gupeiite (Fe₃Si) / r2SCAN0 / formation enthalpy: -0.12 eV atom⁻¹; vs lab value: formation enthalpy -103 kJ/mol, or -0.267 eV per atom (at 298 K, by metal solution calorimetry)
cesium gadolinium cadmium selenide CsGdCdSe₃ [#63] / HSE06+D3 (remark: in its own antiferromagnetic order) / net spin moment: 0.00 μB/atom
pyrophanite (TiMnO₃) / RPBE / spin moment per Mn atom: 4.00 Bohr magnetons; vs lab value: ordered moment 4.529 μB (for Mn, 5 K, neutron powder diffraction)
Hf-Pt-Sn compound HfPtSn [#216] / r2SCAN+D4 / atomic volume: 21.1 Å³ per atom; vs lab value: volume 20.94 Å³/atom (diffraction)